{"compound": "LiAg3", "space_group": "I4/mmm, #139", "method": "DFT (r2SCAN)", "E_f [eV atom⁻¹]": -0.1}
{"compound": "MoReO6", "space_group": "P4mm, #99", "method": "DFT (PBEsol)", "E_f [eV atom⁻¹]": -1.8}
{"compound": "PbSnI2", "space_group": "R-3m", "method": "r2SCAN+rVV10", "E_f [eV atom⁻¹]": -0.2}
{"compound": "Mg2TaN3", "space_group": "Imm2, #44", "method": "DFT (r2SCAN)", "E_f [eV atom⁻¹]": -1.3}
{"compound": "N2BrCl", "space_group": "Pmma, #51", "method": "r2SCAN+D4", "E_f [eV atom⁻¹]": 0.0}
{"compound": "RbB5C", "space_group": "P4/nmm, #129", "method": "DFT (r2SCAN)", "E_f [eV atom⁻¹]": -0.1}
{"compound": "YAuO2", "space_group": "P63/mmc, #194", "method": "DFT (r2SCAN)", "E_f [eV atom⁻¹]": -2.4}
{"compound": "ScNi", "space_group": "Cmcm, #63", "lab value": "ScNi (Pm-3m): formation enthalpy -89.4 kJ/mol (powder, direct synthesis calorimetry)", "method": "DFT (LDA)", "E_f [eV atom⁻¹]": -0.5}
{"compound": "LaAsO", "space_group": "P21/m", "method": "r2SCAN+rVV10", "E_f [eV atom⁻¹]": -2.6}
{"compound": "BaPtSb2", "space_group": "Cmcm", "method": "r2SCAN+rVV10", "E_f [eV atom⁻¹]": -0.9}
{"compound": "CsNi2P2", "space_group": "I4/mmm", "method": "DFT (r2SCAN)", "E_f [eV atom⁻¹]": -0.6}
{"compound": "Lu4N3", "space_group": "Pm-3m, #221", "method": "DFT (r2SCAN)", "E_f [eV atom⁻¹]": -1.7}
{"compound": "lanthanum hexaboride", "space_group": "Pm-3m, #221", "lab value": "formation enthalpy -400 kJ/mol, or -0.592 eV/atom (cubic hexaboride)", "method": "DFT (r2SCAN)", "E_f [eV atom⁻¹]": -0.6}
{"compound": "actinium oxyfluoride", "space_group": "R-3m, #166", "method": "DFT (r2SCAN)", "E_f [eV atom⁻¹]": -4.1}
{"compound": "K2ZrAs2O6", "space_group": "R-3m", "method": "r2SCANh", "E_f [eV atom⁻¹]": -2.2}
{"compound": "BaRu2B2", "space_group": "I4/mmm, #139", "method": "DFT (r2SCAN)", "E_f [eV atom⁻¹]": -0.4}
{"compound": "Cd2P3I", "space_group": "C2/c, #15", "method": "r2SCAN+rVV10", "E_f [eV atom⁻¹]": -0.3}
{"compound": "Sr2AgGaI", "space_group": "R3m, #160", "method": "DFT (PBEsol)", "E_f [eV atom⁻¹]": -0.8}
{"compound": "SrGa2I4", "space_group": "Cmcm, #63", "method": "r2SCAN+rVV10", "E_f [eV atom⁻¹]": -0.9}
{"compound": "bismuth tetrathiophosphate", "space_group": "P-1, #2", "method": "r2SCAN+D4", "E_f [eV atom⁻¹]": -0.4}
{"compound": "Ag2TaNbO6", "space_group": "P21/c", "method": "DFT (r2SCAN)", "E_f [eV atom⁻¹]": -2.2}
{"compound": "Ge3Cl4F4", "space_group": "C2, #5", "method": "r2SCAN+rVV10", "E_f [eV atom⁻¹]": -1.7}
{"compound": "CaMgAs2O7", "space_group": "C2", "method": "r2SCAN+rVV10", "E_f [eV atom⁻¹]": -2.2}
{"compound": "BaCu5AgP2", "space_group": "P4/mmm", "method": "r2SCAN+rVV10", "E_f [eV atom⁻¹]": -0.4}
{"compound": "ThCoP", "space_group": "I41md, #109", "method": "DFT (PBE)", "E_f [eV atom⁻¹]": -1.1}
{"compound": "SbOBr", "space_group": "Pmn21", "method": "r2SCAN+rVV10", "E_f [eV atom⁻¹]": -1.1}
{"compound": "Li2In3", "space_group": "P4/mbm, #127", "method": "DFT (r2SCAN)", "E_f [eV atom⁻¹]": -0.2}
{"compound": "LaZnSb2", "space_group": "P4/nmm, #129", "method": "r2SCAN+rVV10", "E_f [eV atom⁻¹]": -0.8}
{"compound": "CaMg2", "space_group": "P63/mmc", "lab value": "formation enthalpy -9.7 kcal/mol, or -0.14 eV/atom (298 K)", "method": "DFT (PBE)", "E_f [eV atom⁻¹]": -0.1}
{"compound": "Y2ZrN3", "space_group": "Immm, #71", "method": "DFT (r2SCAN)", "E_f [eV atom⁻¹]": -2.0}
{"compound": "CuGa2Ge2P5", "space_group": "C2, #5", "method": "DFT (r2SCAN)", "E_f [eV atom⁻¹]": -0.3}
{"compound": "Th2PaPt4", "space_group": "I-42d, #122", "method": "DFT (r2SCAN)", "E_f [eV atom⁻¹]": -1.2}